Computed values

We ran GGA-PBEsol on Zr2GeSnO8 (I-4) and found that its electron effective mass is 0.59 electron masses.
We ran LDA (VWN) on ordered Sc₂Hf₀.₅Ti₀.₅In₃ (I4/mmm) and found that its magnetic moment is 0.0 μB per atom.
When MgSr2Zn (Fm-3m) is calculated with MACE-MPA-0 (machine-learned potential), the bulk modulus is 21 GPa.
When Ta₂NbHfGe₂ (Cmcm) is calculated with BEEF-vdW, the volume is 18 Å³ per atom.
We ran DSH on rock-salt BaO (Fm3̄m) (biaxial ε∥ = +2.4%, (001) plane) and found that its calculated band gap is 4.6 eV. As measured, unstrained BaO (Fm-3m) has a band gap of 4.2 eV (single crystal).
We ran PET-MAD-S 1.6 (machine-learned potential) on ordered CdS₀.₂₅Se₀.₅Te₀.₂₅ (P4mm) (remark: without LO-TO splitting) and found that its highest zone-center phonon is 252 cm⁻¹.
We ran HSE06+D3(BJ) on CdI2-type HfS₂ and found that its calculated band gap is 1.9 eV. Experimentally, it has a band gap of 2.0 eV (1T layered).
When GaCd₂LiS₄ (I4̄2m) (biaxial ε∥ = -3%, (001) plane) is calculated with DFT-LDA, the energy relative to the unstrained cell is 6.550 meV/atom and the mean in-plane stress, positive in tension is -1.608 GPa.
We ran GGA-PBEsol on In₃Ru (P4₂/mnm) (biaxial ε∥ = -2.4%, (110) plane) and found that its volume is 21 Å³ per atom.
When LiI (P-3m1) (+0.5% uniaxial strain along [1-100]) is calculated with rev-vdW-DF2 (remark: without LO-TO splitting), the highest zone-center phonon is 295 cm⁻¹. Experiment gives LiI (Fm-3m) a highest zone-centre phonon of 144 cm⁻¹ (film, far-infrared transmission).
We ran BEEF-vdW on NiBa₂Ge (Cm) and found that its density of states within about 0.4 eV of the Fermi level is 0.836 states/eV per atom.
We ran optB88-vdW on NbSiAs (P4/nmm) and found that its formation energy is -0.5 eV per atom.
When MnRh2Al3 (P4/mmm) (+3% biaxial strain in the (110) plane, other dimensions held) is calculated with DFT-LDA, the magnetic moment is 0.4 μB per atom.
We ran AM05 on MgZn2S2Se (I-4m2) and found that its calculated smallest direct gap is 2.010 eV.
When InAuRa₂O₄ (P4/mmm) is calculated with DFT-LDA, the calculated smallest direct gap is 1.185 eV.
When Zn₂MgAs₂ (P3̄m1) (same cell size and shape as MgZn₂P₂) is calculated with MS2, the calculated smallest direct gap is 1.259 eV.
When Ga₂CoNb (P4/mmm) is calculated with r2SCAN meta-GGA, the density of states within about 0.2 eV of the Fermi level is 0.393 states/eV per atom, the mean Fermi velocity is 5.077 10⁵ m/s, the spin polarisation near the Fermi level is -2.27 % and the largest spin moment on one atom is 0.804 μB.
We ran HSE06 hybrid DFT on MgCd2ZnTe4 (Pmm2) and found that its formation energy is -0.7 eV per atom.
When ordered Mg₀.₅Zn₀.₅KF₃ (Fm3̄m) is calculated with optB86b-vdW (remark: doubtful: it includes the strain energy of another functional's geometry), the formation energy is -3.1 eV per atom.
We ran MACE-MPA-0 (machine-learned potential) on Zr4CN3 (Pm-3m) and found that its formation energy is -1.6 eV per atom.
We ran GGA-PBEsol on GaRuAl (Cmcm) (remark: without LO-TO splitting) and found that its highest zone-center phonon is 378 cm⁻¹.
When In₄AuNi (P4/mmm) is calculated with GGA-PBEsol, the lowest optical phonon at the zone centre (negative if imaginary) is 76.15 cm⁻¹.
We ran SCAN0 on RbCsHOBr (Cm) (remark: doubtful: the cells may differ in a second way, such as a distortion that only some of them made, so their differences needn't come from the stated change) and found that its calculated band gap is 5.6 eV.
When WTeO₆ (R3̄) is calculated with DFT-LDA, the lowest optical phonon at the zone centre (negative if imaginary) is 180.5 cm⁻¹, the mean electronic relative permittivity is 5.964, the long-wavelength refractive index (mean over directions) is 2.442 and the birefringence (extraordinary less ordinary index) is 0.076.